Computed values

Zr3Ge3N8 (R3), neutral N vacancy (next to 1 Ge and 2 Zr), 28-atom cell by revTPSS => calculated largest spacing between adjacent energy levels near the Fermi level 1.021 eV, calculated E_LUMO − E_HOMO 0.120 eV
Al2SeS (No. 187) by DFT-LDA => calculated largest spacing between adjacent energy levels near the Fermi level 1.084 eV, calculated E_LUMO − E_HOMO 1.084 eV
SiC (P3m1), N substituting for C (site 1 of 5), 1 in 20 by DFT (PBE) => calculated largest spacing between adjacent energy levels near the Fermi level 1.489 eV, calculated E_LUMO − E_HOMO 0.000 eV; vs measured: undoped SiC (6H, P63mc): band gap 3.0 eV (298 K)
Li3PS2Se2 (Fmm2) by rev-vdW-DF2 => calculated largest spacing between adjacent energy levels near the Fermi level 2.150 eV, calculated E_LUMO − E_HOMO 2.150 eV
In2Ga3N5 (Cm), neutral N vacancy (site 2 of 5), 30-atom cell by HSE06 hybrid DFT => calculated largest spacing between adjacent energy levels near the Fermi level 1.377 eV, calculated E_LUMO − E_HOMO 0.000 eV, largest on-site spin moment 0.078 Bohr magnetons; vs measured: In2Ga3N5 (alloy, P63mc): band gap 2.05 eV (film, optical transmission)
W5S6Se4 (Cm), neutral Se-on-S antisite (site 4 of 6), 30-atom cell by HSE06@PBE => calculated largest spacing between adjacent energy levels near the Fermi level 1.389 eV, calculated E_LUMO − E_HOMO 1.389 eV
WMoS2Te2 (No. 187), point defect Te_S^×, supercell of 24 atoms by HSE06 hybrid DFT => calculated largest spacing between adjacent energy levels near the Fermi level 0.640 eV, calculated E_LUMO − E_HOMO 0.640 eV
Ga2Al2PAs3 (P-4m2) by DFT-LDA => calculated largest spacing between adjacent energy levels near the Fermi level 1.069 eV, calculated E_LUMO − E_HOMO 1.069 eV